[HSE06 hybrid DFT] ScAgSSe [R3m]: lattice constant a = 3.863 Å, lattice constant c = 20.89 Å, density = 4.867 g/cm³, mean distance to the nearest neighbour = 2.553 Å
[r2SCAN meta-GGA] Zr2S [P-3m1]: lattice constant a = 3.530 Å, lattice constant c = 5.652 Å, density = 5.841 g/cm³, mean distance to the nearest neighbour = 2.584 Å
[r2SCAN meta-GGA] AlAsIn₂Sb₂ [I4̄m2, No. 119], +3% biaxial strain in the (001) plane: lattice constant a = 4.576 Å, lattice constant c = 18.25 Å, density = 4.999 g/cm³, mean distance to the nearest neighbour = 2.707 Å, shortest distance from As to its first shell of neighbours = 2.703 Å, longest distance from As to its first shell of neighbours = 2.703 Å
[r2SCAN meta-GGA] ordered MgS₀.₅Se₀.₅ [I4̄2d, No. 122], -2% biaxial strain in the (001) plane: lattice constant a = 5.682 Å, lattice constant c = 11.88 Å, density = 2.765 g/cm³, mean distance to the nearest neighbour = 2.473 Å, shortest distance from Mg to its first shell of neighbours = 2.447 Å, longest distance from Mg to its first shell of neighbours = 2.551 Å
[r2SCAN meta-GGA] MgO₃Zn₂ [I4/mmm, No. 139], -1.6% biaxial strain in the (001) plane: lattice constant a = 2.960 Å, lattice constant c = 12.96 Å, density = 5.939 g/cm³, mean distance to the nearest neighbour = 2.093 Å, shortest distance from Zn to its first shell of neighbours = 2.093 Å, longest distance from Zn to its first shell of neighbours = 2.183 Å
[r2SCAN meta-GGA] GeO₄Zr [Cmmm, No. 65], -2.25% biaxial strain in the (010) plane: lattice constant a = 6.382 Å, lattice constant b = 6.714 Å, lattice constant c = 2.997 Å, density = 5.892 g/cm³, mean distance to the nearest neighbour = 1.899 Å, shortest distance from O to its first shell of neighbours = 1.830 Å
[r2SCAN meta-GGA] Cd3Zn2Se2Te3 [Imm2]: lattice constant a = 4.370 Å, lattice constant b = 4.390 Å, lattice constant c = 31.09 Å, density = 5.617 g/cm³, mean distance to the nearest neighbour = 2.662 Å
[r2SCAN meta-GGA] In3AlS6 [R3]: lattice constant a = 6.462 Å, lattice constant c = 17.36 Å, density = 4.473 g/cm³, mean distance to the nearest neighbour = 2.476 Å
[r2SCAN+rVV10] NbTe₄W [Cm, No. 8]: lattice constant a = 14.52 Å, lattice constant b = 3.548 Å, lattice constant c = 6.520 Å, density = 8.336 g/cm³, mean distance to the nearest neighbour = 2.761 Å, β of the conventional cell = 111.0 °
[r2SCAN+D3(BJ)] Hf₃S₃Se₂Te [R3, No. 146]: lattice constant a = 6.452 Å, lattice constant c = 18.68 Å, density = 6.784 g/cm³, mean distance to the nearest neighbour = 2.606 Å
[DFT (PBEsol)] AgLa₂Rh₂ [P2/m, No. 10]: lattice constant a = 3.993 Å, lattice constant b = 3.852 Å, lattice constant c = 7.660 Å, density = 8.627 g/cm³, mean distance to the nearest neighbour = 2.764 Å, mean distance from Ag to its 2 nearest neighbours = 2.711 Å
[HSE06 hybrid DFT] Al₂BaO₈Si₂ [P3̄, No. 147]: lattice constant a = 5.292 Å, lattice constant c = 7.867 Å, density = 3.268 g/cm³, mean distance to the nearest neighbour = 1.720 Å [measured: a = 5.25, c = 7.84 Å (X-ray diffraction); Al2BaO8Si2 (celsian, C2/c): density 3.37 g/cm³ (given as specific gravity)]
[HSE06 hybrid DFT] ordered Si₀.₁₂₅Ge₀.₈₇₅ [P4̄m2, No. 115], at 4 GPa: lattice constant a = 3.938 Å, lattice constant c = 11.10 Å, density = 5.178 g/cm³, mean distance to the nearest neighbour = 2.403 Å, shortest distance from Si to its first shell of neighbours = 2.382 Å, longest distance from Si to its first shell of neighbours = 2.382 Å
[r2SCAN meta-GGA] beta-BMo, +1% biaxial strain in the (010) plane: lattice constant a = 3.178 Å, lattice constant b = 8.431 Å, lattice constant c = 3.113 Å, density = 8.502 g/cm³, mean distance to the nearest neighbour = 2.096 Å, shortest distance from B to its first shell of neighbours = 1.859 Å [measured: BMo (Cmcm): a = 3.142, b = 8.496, c = 3.072 Å (on the paper's own axes); unstrained BMo (β, Cmcm): density 8.4 g/cm³]
[r2SCAN meta-GGA] Na3CrH6 [R-3]: lattice constant a = 5.437 Å, lattice constant c = 13.13 Å, density = 1.883 g/cm³, mean distance to the nearest neighbour = 1.889 Å
[r2SCAN+rVV10] Pb₃Se₅Zn₂ [R3m, No. 160], +2% biaxial strain in the (0001) plane: lattice constant a = 4.228 Å, lattice constant c = 53.58 Å, density = 6.891 g/cm³, mean distance to the nearest neighbour = 2.638 Å, shortest distance from Pb to its first shell of neighbours = 2.870 Å, longest distance from Pb to its first shell of neighbours = 2.901 Å
[r2SCAN meta-GGA] In5SnSb3Te [P1], -1.2% uniaxial strain along [010]: lattice constant a = 6.602 Å, lattice constant b = 7.967 Å, lattice constant c = 8.099 Å, density = 5.534 g/cm³, mean distance to the nearest neighbour = 2.817 Å, shortest distance from Sb to its first shell of neighbours = 2.823 Å
[r2SCAN meta-GGA] B₄Rh₂Ta [Immm, No. 71], -0.75% uniaxial strain along [001]: lattice constant a = 3.138 Å, lattice constant b = 3.283 Å, lattice constant c = 12.82 Å, density = 10.82 g/cm³, mean distance to the nearest neighbour = 2.013 Å, shortest distance from B to its first shell of neighbours = 1.801 Å
[r2SCAN meta-GGA] MgCN2 [R-3m]: lattice constant a = 3.264 Å, lattice constant c = 14.13 Å, density = 2.459 g/cm³, mean distance to the nearest neighbour = 1.467 Å, mean distance from Mg to its 6 nearest neighbours = 2.198 Å [measured: a = 3.273, c = 14.128 Å (powder X-ray diffraction)]
[DFT (PBEsol)] Y2CrN [C2/m]: lattice constant a = 5.873 Å, lattice constant b = 3.390 Å, lattice constant c = 7.776 Å, density = 5.404 g/cm³, mean distance to the nearest neighbour = 2.566 Å, mean distance from Cr to its 12 nearest neighbours = 3.239 Å
[HSE06 hybrid DFT] wolframite-type NiMoO4 [P2/c], -2% biaxial strain in the (001) plane (remark: not the ground state): lattice constant a = 4.511 Å, lattice constant b = 5.575 Å, lattice constant c = 4.923 Å, density = 5.864 g/cm³, mean distance to the nearest neighbour = 1.844 Å, shortest distance from Mo to its first shell of neighbours = 1.765 Å
[r2SCAN meta-GGA] Ag₂Cu₃Ta [P4mm, No. 99], at 16 GPa: lattice constant a = 2.737 Å, lattice constant c = 10.62 Å, density = 12.27 g/cm³, mean distance to the nearest neighbour = 2.542 Å, shortest distance from Ag to its first shell of neighbours = 2.611 Å, longest distance from Ag to its first shell of neighbours = 3.152 Å
[HSE06 hybrid DFT] Pb₄SSnTe₄ [R3̄m, No. 166], +2% biaxial strain in the (10-10) plane: lattice constant a = 4.471 Å, lattice constant c = 56.30 Å, density = 7.482 g/cm³, mean distance to the nearest neighbour = 3.154 Å, shortest distance from S to its first shell of neighbours = 3.010 Å, longest distance from S to its first shell of neighbours = 3.091 Å
[r2SCAN meta-GGA] ordered Hf₀.₅Zr₀.₅O₂ [Pc, No. 7], +0.5% biaxial strain in the (001) plane: lattice constant a = 5.104 Å, lattice constant b = 5.077 Å, lattice constant c = 5.248 Å, density = 8.148 g/cm³, mean distance to the nearest neighbour = 2.069 Å, shortest distance from Zr to its first shell of neighbours = 2.039 Å